Calculated properties

PbGe3 (P-4m2, no. 115) | PBEsol+SOC | E_form 0.20 eV/atom
HfZr3O8 (Cmmm), on the lattice of HfTi3O8 | PBEsol | theoretical E_g (direct) 3.958 eV
potassium disilicate (I41/a, no. 88), (110) plane strained biaxially by -2% | PBE+D3 | average electron effective mass 0.51 m_e
WHfS4 (P-6m2, no. 187) | r2SCAN+D3(BJ) | E_form -1.24 eV/atom
K3ZnH5 (I4/mcm, no. 140), (100) plane strained biaxially by -0.75% | PBEsol | mean atomic volume 16.3 Å^3/atom [experiment: unstrained K3ZnH5 (I4/mcm): volume = 17.83 Å³/atom (diffraction)]
LaPb2NbO6 (Amm2), -0.75% biaxial strain in the (001) plane | PBE | mean atomic volume 18.6 Å^3/atom
Cs2TeI6 (Fm-3m) | LDA | mean atomic volume 40.8 Å^3/atom
indium nitride | r²SCAN (remark: without LO-TO splitting) | highest optical phonon frequency at Γ 571 cm-1 [experiment: InN (F-43m): highest zone-centre phonon = 457 cm⁻¹ (film, Raman scattering)]
ordered Hf0.5Zr0.5SnO4 (Pmmm, no. 47) | PET-OMat-S (machine-learned potential) (remark: without LO-TO splitting) | highest optical phonon frequency at Γ 753 cm-1
Hf2ZrTiN4 (P2/m), +1% biaxial strain in the (100) plane | MACE-MPA-0 (machine-learned potential) | mean atomic volume 11.5 Å^3/atom
ordered InSe0.5S0.5 (P63mc, no. 186), under 1 GPa | PBE+D3(BJ) | min. optical phonon freq. at Γ (imag. as negative) 24.05 cm-1
Ba2ScTaO6 (P4/mmm) | PBE (remark: doubtful: it includes the strain energy of another functional's geometry) | E_form -3.10 eV/atom